First-principles data

CrYCsO4 [Pbcm, no. 57]; r2SCAN; maximum atom-resolved spin moment 2.010 Bohr magnetons
NiFeTl2O4 [C2/c, no. 15]; r2SCAN; maximum atom-resolved spin moment 3.570 Bohr magnetons
Fe2Li7CsO6 [C2/m, no. 12]; r2SCAN; maximum atom-resolved spin moment 3.500 Bohr magnetons
VHfSSe3 [P3m1, no. 156]; HSE06; maximum atom-resolved spin moment 1.414 Bohr magnetons
CoRuBa2O6 [P3m1, no. 156]; PBE+U; maximum atom-resolved spin moment 2.870 Bohr magnetons
Gd2SiWO8 [I-4, no. 82]; SCAN; maximum atom-resolved spin moment 6.831 Bohr magnetons
FeOCl (iron oxychloride) [P2/c, no. 13]; LDA; maximum atom-resolved spin moment 3.778 Bohr magnetons
Ni3K2Si5O14 [P-1, no. 2]; r2SCAN; maximum atom-resolved spin moment 1.690 Bohr magnetons
VZrHf2O8 [Pmm2, no. 25], at the lattice parameters of Hf2ZrNbO8; revTPSS; maximum atom-resolved spin moment 1.060 Bohr magnetons
NbTiVO6 [Cm, no. 8], -3% equibiaxial strain in (001); PBE; maximum atom-resolved spin moment 1.553 Bohr magnetons; total energy per atom referenced to zero strain 17.96 meV/atom; mean in-plane stress (negative in compression) -7.668 GPa
fcc nickel, AFM, alternating (111) planes; PW91; maximum atom-resolved spin moment 0.093 Bohr magnetons [experiment: Ni (Fm-3m): ordered moment = 0.62 μB (for Ni, neutron scattering)]
VCaOF4 [Fdd2, no. 43]; r2SCAN; maximum atom-resolved spin moment 1.040 Bohr magnetons
NiBr2 (nickel bromide), 2D sheet; PBE; maximum atom-resolved spin moment 1.414 Bohr magnetons
NiTeO3 (nickel tellurite) [Pnma, no. 62]; PBE+U; maximum atom-resolved spin moment 1.780 Bohr magnetons [experiment: ordered moment = 1.88 μB (for Ni, along b, 2.5 K, neutron powder diffraction)]
Ni2LiNaF7 [C2/m, no. 12]; PBE+U; maximum atom-resolved spin moment 2.340 Bohr magnetons
L11 NiCu [R-3m], -3.6% biaxial strain in the (0001) plane, other dimensions held; LDA (remark: doubtful); maximum atom-resolved spin moment 0.000 Bohr magnetons
cubic NiGdSb; PBEsol; maximum atom-resolved spin moment 6.807 Bohr magnetons
VSSe, 2D sheet, at the lattice parameters of TiSSe; PBEsol; maximum atom-resolved spin moment 1.036 Bohr magnetons
Al2FeLa3O9 [P4/mmm, no. 123], -2% equibiaxial strain in (110); PBEsol (remark: doubtful); maximum atom-resolved spin moment 1.986 Bohr magnetons
NiCoLi2O4 [Imma, no. 74]; PBE+U; maximum atom-resolved spin moment 1.470 Bohr magnetons
Ni7Y3C2 [P63/mmc, no. 194]; PBE; maximum atom-resolved spin moment 0.000 Bohr magnetons
AgTi3 [Pm-3m, no. 221], -1% equibiaxial strain in (001); PBEsol (remark: doubtful: differences from other cells or methods may come from unequal k-meshes, smearings or other settings); maximum atom-resolved spin moment 0.001 Bohr magnetons
Ru2BaSrO6 [Fm-3m, no. 225], -1.5% equibiaxial strain in (001); PBE (remark: doubtful); maximum atom-resolved spin moment 0.887 Bohr magnetons
SnMn3O8 [P63mc, no. 186]; PBE+U; maximum atom-resolved spin moment 3.180 Bohr magnetons
PrAlO3 (praseodymium aluminate) [R-3c, no. 167]; PBEsol; maximum atom-resolved spin moment 1.893 Bohr magnetons
hausmannite (manganese(II,III) oxide); HSEsol (remark: not the ground state); maximum atom-resolved spin moment 3.996 Bohr magnetons [experiment: ordered moment = 4.65 μB (for Mn, the largest, on the Mn²⁺ site, at 4.2 K, by neutron diffraction)]
Hg2MnTeO6 [P-1, no. 2]; PBE+U; maximum atom-resolved spin moment 4.590 Bohr magnetons
AlAg2Co [P3m1, no. 156]; PBE (remark: doubtful); maximum atom-resolved spin moment 1.125 Bohr magnetons
Cr3Zr10Ge [Ama2, no. 40]; PBE; maximum atom-resolved spin moment 1.780 Bohr magnetons
FeNaKF4 [Fmm2, no. 42]; HSE06; maximum atom-resolved spin moment 3.403 Bohr magnetons
BiFeO3 (bismuth ferrite) [P4mm, no. 99], -0.8% equibiaxial strain in (001); LDA+U; maximum atom-resolved spin moment 3.974 Bohr magnetons [experiment: unstrained BiFeO3 (rhombohedrally distorted perovskite, R3c): ordered moment = 4.11 μB (single crystal, for Fe)]
VFe4C2P [I4/mcm, no. 140]; PBE; maximum atom-resolved spin moment 1.030 Bohr magnetons